At the r2SCAN level, Mn2Co4GaP (space group R-3m) shows a max. atomic moment of 3.10 Bohr magnetons, a saturation magnetization of 1.32 T, a Fermi-level spin polarization magnitude of 93 % and a ferromagnetic stabilization energy relative to the lowest competing magnetic order of 156 meV per magnetic atom.

At the r2SCAN level, Zr6Ni2Sn (space group Immm) shows a max. atomic moment of 0.14 Bohr magnetons, a saturation magnetization of 0.09 T, a Fermi-level spin polarization magnitude of 11 % and a ferromagnetic stabilization energy relative to the lowest competing magnetic order of 1 meV per magnetic atom.

At the PBE level, Mn2Os (space group Fd-3m) shows a max. atomic moment of 0.57 Bohr magnetons, a saturation magnetization of 0.34 T, a Fermi-level spin polarization magnitude of 63 % and a ferromagnetic stabilization energy relative to the lowest competing magnetic order of 9 meV per magnetic atom.

At the r2SCAN level, Lu7Pt3 (space group P63mc) shows a max. atomic moment of 0.15 Bohr magnetons, a saturation magnetization of 0.08 T, a Fermi-level spin polarization magnitude of 35 % and a ferromagnetic stabilization energy relative to the lowest competing magnetic order of 25 meV per magnetic atom.

According to r2SCAN+U, Ca2VO4 (space group P21/c) (remark: the magnetic order is undecided) has a max. atomic moment of 0.69 Bohr magnetons, a saturation magnetization of 0.13 T and a ferromagnetic stabilization energy relative to the lowest competing magnetic order of 0.0 meV per magnetic atom.

According to r2SCAN+U, NaFeO2 (space group C2221) has a max. atomic moment of 3.67 Bohr magnetons, a saturation magnetization of 0.00 T and a ferromagnetic stabilization energy relative to the lowest competing magnetic order of -331 meV per magnetic atom. In experiments on NaFeO2 (R-3m), the saturation moment per atom is 1.25 μB (in a saturating field, pulsed-field magnetization to 25 T). In experiments on NaFeO2 (β, Pna21), the ordered moment is 4.2 μB (for Fe, 290 K).

According to r2SCAN+U, infinite-layer NdNiO2 (remark: 4f moments left out) has a max. atomic moment of 1.12 Bohr magnetons, a saturation magnetization of 0.00 T, a Fermi-level spin polarization magnitude of 0.0 % and a ferromagnetic stabilization energy relative to the lowest competing magnetic order of -48 meV per magnetic atom.

According to r2SCAN, U2Cu3Al (space group P63/mmc) has a max. atomic moment of 1.95 Bohr magnetons, a saturation magnetization of 0.00 T, a Fermi-level spin polarization magnitude of 0.0 % and a ferromagnetic stabilization energy relative to the lowest competing magnetic order of -12 meV per magnetic atom.

At the r2SCAN+rVV10 level, antiperovskite Mn3NiN shows a max. atomic moment of 3.05 Bohr magnetons, a saturation magnetization of 0.00 T, a Fermi-level spin polarization magnitude of 0.0 % and a ferromagnetic stabilization energy relative to the lowest competing magnetic order of -46 meV per magnetic atom.

At the r2SCAN+U level, Yb6Ni3Al7O24 (space group C2/c) (remark: the magnetic order is undecided) shows a max. atomic moment of 1.03 Bohr magnetons and a saturation magnetization of 0.03 T.

At the r2SCAN+rVV10 level, NaLiMnSe2 (space group P3m1) shows a max. atomic moment of 4.22 Bohr magnetons, a saturation magnetization of 0.00 T and a ferromagnetic stabilization energy relative to the lowest competing magnetic order of -73 meV per magnetic atom.

At the r2SCAN level, Ba3CuCoVO8 (space group Cm) shows a max. atomic moment of 2.77 Bohr magnetons, a saturation magnetization of 0.00 T and a ferromagnetic stabilization energy relative to the lowest competing magnetic order of -77 meV per magnetic atom.

At the r2SCAN+rVV10 level, Mg3Fe2O4(OH)4 (space group P-3m1) shows a max. atomic moment of 3.50 Bohr magnetons, a saturation magnetization of 0.00 T and a ferromagnetic stabilization energy relative to the lowest competing magnetic order of -274 meV per magnetic atom.

At the r2SCAN+rVV10 level, AgFeCl5 (space group C2/m) shows a max. atomic moment of 3.72 Bohr magnetons, a saturation magnetization of 0.23 T and a ferromagnetic stabilization energy relative to the lowest competing magnetic order of 10 meV per magnetic atom.

According to r2SCAN+U, Na3CrF6 (space group Fm-3m) has a max. atomic moment of 2.39 Bohr magnetons, a saturation magnetization of 0.27 T and a ferromagnetic stabilization energy relative to the lowest competing magnetic order of 0.0 meV per magnetic atom.

According to r2SCAN, Ca9Ge (space group P-31m) has a max. atomic moment of 0.12 Bohr magnetons, a saturation magnetization of 0.06 T, a Fermi-level spin polarization magnitude of 42 % and a ferromagnetic stabilization energy relative to the lowest competing magnetic order of 35 meV per magnetic atom.